DFT results

Within PBEsol+D3(BJ), AuInCl4 [C2/m] (remark: doubtful) is found to have a hole effective mass (harmonic mean over directions) of 3.506 m₀.
When unstrained GaSe0.5S0.5 (alloy, layered hexagonal, P63/mmc) is measured, the highest zone-centre phonon is 340 cm⁻¹ (Raman spectroscopy). Within PBEsol+D3, Ga$_2$SeS [P-6m2] (-1.5% biaxial strain in the (0001) plane) (remark: without LO-TO splitting) is found to have a highest phonon wavenumber at q = 0 (without LO–TO splitting) of 367 cm⁻¹.
Within PET-MAD-S 1.6 (machine-learned potential), Pt$_3$PdGeSi$_3$ [Pm] (+0.8% biaxial strain in the (001) plane) is found to have an atomic volume of 15.5 Å3/atom.
HfZr$_3$O$_8$ [Amm2] (-1% biaxial strain in the (010) plane) was studied in rSCAN, where its effective mass of electrons equals 0.86 m₀.
Ga$_7$AlN$_8$ [P-4m2] was studied in HSE06@PBE, where its theoretical band gap equals 3.25 eV.
MgZn$_4$O$_5$ [R3m] (-1% biaxial strain in the (10-10) plane) was studied in DFT-PBEsol, where its hole effective mass (harmonic mean over directions) equals 0.537 m₀, its total energy per atom referenced to zero strain equals 1.475 meV atom⁻¹ and its ⟨σ$_∥$⟩ (tension positive) equals -1.852 GPa.
Sn2SSe [Pmn21] was studied in DFT (LDA), where its lowest optical-branch frequency at the BZ center (negative for an imaginary mode) equals 35.39 cm⁻¹.
Within DFT-PBEsol, SrHfS$_3$ [P4mm] is found to have an atomic volume of 24.3 Å3/atom.
Within rev-vdW-DF2, Pb$_5$C$_4$Ge [R3m] is found to have a formation enthalpy of 1.32 eV per atom.
AuCuSnBi [P2/m] (-0.8% uniaxial strain along [010]) was studied in MACE-MPA-0 (machine-learned potential), where its total energy per atom referenced to zero strain equals 0.196 meV atom⁻¹ and its uniaxial stress (+ tensile, − compressive) equals -0.341 GPa.
CoNiGeSi [Pmc21] (+1.5% uniaxial strain along [100]) was studied in PET-MAD-S 1.6 (machine-learned potential), where its atomic volume equals 12.4 Å3/atom.
Within DFT-r2SCAN, Ge$_3$SnO$_8$ [C2/m] is found to have an effective mass of electrons of 0.24 m₀.
Within PBE+D3(BJ), VSnSe$_4$ [P-3m1] is found to have a net magnetic moment μ of 0.18 Bohr magnetons per atom.
In experiments on CdSnO3 (R-3), the band gap is 3.07 eV (ilmenite). Within DFT-PBEsol, ilmenite CdSnO$_3$ [R-3] is found to have a theoretical band gap of 1.04 eV.
A sheet of In2Te3 was studied in PBE+D3(BJ) (remark: without LO-TO splitting), where its highest phonon wavenumber at q = 0 (without LO–TO splitting) equals 144 cm⁻¹.
Within MACE-MPA-0 (machine-learned potential), Ba$_4$InNbO$_8$ [C2/m] (at 12 GPa) is found to have an atomic volume of 15.7 Å3/atom.
Within revPBE+D3(BJ), GaPSe4 [I-4] (-3.6% biaxial strain in the (001) plane) (remark: doubtful: it relaxed to a cell whose proportions differ from the given one's by over 8%) is found to have an atomic volume of 23.5 Å3/atom.
Within DFT-PBEsol, PbSn$_3$O$_8$ [Cmmm] is found to have a unit-cell parameter a of 6.811 Å, a lattice parameter b of 6.831 Å, a lattice parameter c of 6.522 Å, a crystal density of 7.566 g cm⁻³ and a ⟨d$_{NN}$⟩ of 2.076 Å.
β-Si3N4 [P63/m] (started as P63/m) was studied in revPBE (remark: doubtful: it includes the strain energy of another functional's geometry), where its relative energy E$_{rel}$ (reference: P31c structure) equals 1.10 meV atom⁻¹.
Within PBE+D3(BJ), CdAsTe$_3$ [C2/m] (-3% biaxial strain in the (001) plane, other dimensions held) is found to have a density of states within about 0.2 eV of the Fermi energy of 0.283 states/eV per atom and a ⟨σ$_∥$⟩ (tension positive) of -2.194 GPa.
In$_2$GaAlO$_6$ [P-6m2] (+0.5% biaxial strain in the (0001) plane) was studied in DFT-PBEsol, where its atomic volume equals 11.3 Å3/atom.
Within PET-OMat-S (machine-learned potential), L10 FePd (at 10 GPa) is found to have an atomic volume of 12.4 Å3/atom.
Li$_2$LaCd [Fm-3m] was studied in DFT-PBE, where its crystal density equals 4.706 g cm⁻³, its ⟨d$_{NN}$⟩ equals 3.121 Å, its unit-cell parameter a equals 7.207 Å and its mean bond length between the Cd site and its 8 nearest neighbours equals 3.121 Å.
BaSrHf2O6 [#225] (-1% (111) biaxial strain) was studied in PET-MAD-S 1.6 (machine-learned potential), where its atomic volume equals 14.1 Å3/atom.